Calculated properties

Q: What does HSE06@PBE give for a 2D form of LuYCl6 (space group #5) (number of layers: 4)?
A: The ionization potential is 9.15 eV.

Q: What does r²SCAN give for rock salt AgCl (space group #225) (remark: doubtful: it includes the strain energy of another functional's geometry)?
A: The formation energy is -0.62 eV/atom.
In experiments on AgCl (Fm-3m), the formation enthalpy is -127 kJ/mol (298.15 K).

Task: estimate the Stillinger-Weber (force field) result for Cd6S4TeSe (space group #21).
Answer: volume 26.7 Å³/atom

Task: estimate the RPBE+D3 result for hexagonal Li3Sb (space group #194).
Answer: calculated band gap 0.47 eV
Experimentally, it has a band gap of 1.0 eV (hexagonal, n-type).

Q: What does PBE give for the (11-20) Ag2BaS2 surface (space group #164) (d_slab = 4.4 Å)?
A: The surface energy is 0.34 J/m2.

Task: estimate the PW91 result for the (110) B2 CoHf surface (space group #221) (d_slab = 8.9 Å) (remark: doubtful).
Answer: magnetic moment 0.10 μB/atom

Q: What does PBE give for NiCoSi4 (space group #12)?
A: The density of states within about 0.4 eV of the Fermi level is 0.196 states/eV per atom.

Task: estimate the revPBE+D3(BJ) result for the (10-10) GaSe surface (space group #194) (d_slab = 9.8 Å).
Answer: work function 4.70 eV
Experiment gives GaSe (P-6m2) a work function of 5.2 eV (ultraviolet photoemission in ultrahigh vacuum).

Task: estimate the rVV10 result for the (100) surface of Cu2Sb-type MnAlGe (space group P4/nmm) (9.6 Å film).
Answer: density of states within about 0.2 eV of the Fermi level 0.568 states/eV per atom, spin polarisation near the Fermi level -15.62 % and largest spin moment on one atom 2.471 μB

Q: What does r²SCAN give for the (11-20) PbTaSe2 surface (space group #187) (d_slab = 3.5 Å) (remark: doubtful: it includes the strain energy of another functional's geometry)?
A: The surface energy is 0.77 J/m2.

Task: estimate the PBEsol result for the (010) NbTi3CN3 surface (space group #8) (d_slab = 6.0 Å).
Answer: mean distance to the nearest neighbour 2.011 Å, distance between the film's outermost nuclei 4.667 Å and shortest distance between two atoms 1.949 Å

Task: estimate the HSE06@PBE result for the (111) fluorite-type SrCl2 surface (space group #225) (d_slab = 4.0 Å).
Answer: electron affinity 1.85 eV

Task: estimate the r²SCAN result for the neutral point defect V_Ga (site 4 of 4) in AlGa2As3 (space group #1) (vs. pure elements, 24 atoms/cell) (remark: doubtful: it includes the strain energy of another functional's geometry).
Answer: formation energy 3.89 eV

Q: What does PBEsol give for the (110) NiPtRu2 surface (space group #47) (d_slab = 8.7 Å)?
A: The density of states within about 0.2 eV of the Fermi level is 1.565 states/eV per atom.

Task: estimate the MACE-MPA-0 (machine-learned potential) result for the (11-20) Al6ThLu surface (space group #187) (d_slab = 9.4 Å).
Answer: surface energy 1.13 J/m2

Q: What does LDA give for the neutral point defect Sn_i in PtSn3Se8 (space group #164) (vs. pure elements, 36 atoms/cell) (remark: doubtful: it includes the strain energy of another functional's geometry)?
A: The formation energy is -0.44 eV.

Task: estimate the PET-OMAD-S+D3(BJ) (machine-learned potential) result for ScB5N6 (space group #38).
Answer: volume 9.2 Å³/atom

Q: What does r²SCAN give for PbSiGe2 (space group R3m)?
A: The density of states within about 0.4 eV of the Fermi level is 0.139 states/eV per atom.

Task: estimate the PET-OMat-S (machine-learned potential) result for the (110) rock salt InP surface (space group #225) (d_slab = 9.7 Å).
Answer: surface energy 0.54 J/m2
Measurements on InP (F-43m) find a surface energy of 0.86 J/m² (single crystal, (110) face, indentation bend fracture).

Q: What does PBE give for a (001) film of TiC (about 13 Å thick, with Nb for the outermost Ti)?
A: The density of states within about 0.2 eV of the Fermi level is 0.237 states/eV per atom.

Q: What does optB88-vdW give for the (110) bcc In surface (d_slab = 13.5 Å)?
A: The surface energy is 0.45 J/m2.
Experimentally, In (I4/mmm) has a mean surface energy of 0.63 J/m² (generally measured just below melting point).

Q: What does r²SCAN give for the point defect Ge_In (site 2 of 2) in AlGa3In2Sb6 (space group #156) (1 out of 6)?
A: The calculated gap between filled and empty levels is 0.000 eV.

Task: estimate the LDA result for the (100) monoclinic AlGaO3 surface (space group #12) (d_slab = 11.5 Å).
Answer: ionization potential 7.04 eV

Task: estimate the PBE+D3(BJ) result for a sheet of alpha-SnO (space group P4/nmm) (4 layers).
Answer: ionization potential 4.19 eV
Experiment gives SnO (P4/nmm) an ionisation energy of 4.65 eV (film, p-type, measured in air, photoelectron spectroscopy in air).

Q: What does LDA give for the neutral point defect V_O in a sheet of PbO (supercell size: 36 atoms, chemical potential limit: O-rich) (remark: doubtful: it includes the strain energy of another functional's geometry)?
A: The formation energy is 3.90 eV.

Q: What does r2SCAN+D3(BJ) give for Sn2ZrS6 (space group #12)?
A: The formation energy is -0.96 eV/atom.

Task: estimate the r2SCAN+D3(BJ) result for K2SeBr3Cl3 (space group #166).
Answer: lattice constant a 7.165 Å, lattice constant c 34.89 Å, density 3.232 g/cm³, mean distance to the nearest neighbour 2.681 Å and mean distance from K to its 9 nearest neighbours 3.520 Å

Task: estimate the PET-MAD-S 1.6+D3(BJ) (machine-learned potential) result for the (11-20) AlYO3 surface (space group #167) (d_slab = 8.0 Å).
Answer: surface energy 1.80 J/m2

Q: What does HSE06@PBE give for AlN (space group #187)?
A: The calculated band gap is 3.00 eV.
When AlN (adamantine, P63mc) is measured, the band gap is 6.2 eV (300 K).

Task: estimate the PBE result for a 2D form of TaLuS2Se2 (space group #6) (number of layers: 2).
Answer: density of states within about 0.2 eV of the Fermi level 0.118 states/eV per atom

Q: What does PBEsol give for the point defect Pd_Au in AuSrSi3 (space group #107) (1 out of 5)?
A: The substitution energy is -0.85 eV.

Q: What does HSE06@PBE give for a sheet of YSbI6 (space group R3) (2 layers)?
A: The calculated smallest direct gap is 3.411 eV.